{"formula": "MnNiSi", "sg": "F-43m, cubic", "xc": "PBE", "highest magnetic moment on any atom [Bohr magnetons]": 2.86, "saturation magnetization [T]": 0.86, "Fermi-level spin polarization magnitude [%]": 100, "lowest energy among non-FM spin configurations, referenced to FM [meV per magnetic atom]": 139, "experiment": "MnNiSi (Pnma): saturation moment per atom = 0.8733 μB (saturation magnetization)"}
{"formula": "Rb2PbMgCl6", "sg": "Fm-3m, cubic", "xc": "r2SCAN+rVV10", "magnetic moment [μ_B/atom]": 0.00}
{"formula": "LiGaH4", "sg": "I4_1/a, tetragonal", "xc": "r2SCAN", "volume [Å3/atom]": 9.8}
{"formula": "ZrCl3", "sg": "P-1, triclinic", "xc": "r2SCAN+rVV10", "mass density [g/cm3]": 3.43, "E_hull (compound itself excluded from the hull) [meV/atom]": 34, "cohesive energy per atom [eV atom⁻¹]": 4.56, "experiment": "ZrCl3 (phase not stated): density = 3.05 g/cm³"}
{"formula": "V2C", "sg": "Pnma, orthorhombic", "xc": "r2SCAN", "magnetic moment [μ_B/atom]": 0.00}
{"formula": "Gd2Sb", "sg": "I4/mmm, tetragonal", "xc": "PBE", "mass density [g/cm3]": 8.27, "E_hull (compound itself excluded from the hull) [meV/atom]": 9, "cohesive energy per atom [eV atom⁻¹]": 4.20, "Fermi-level density of states [per eV per atom]": 1.36}
{"formula": "KCr(SO4)2", "sg": "P-3", "xc": "HSE06", "spin-alignment-induced bandgap narrowing in HSE06 [eV]": 0.04, "HSE06 band gap in the ferromagnetic state [eV]": 5.03}
{"formula": "NaLi5O3", "sg": "Amm2, orthorhombic", "xc": "r2SCAN", "ΔH_f [eV atom⁻¹]": -1.84}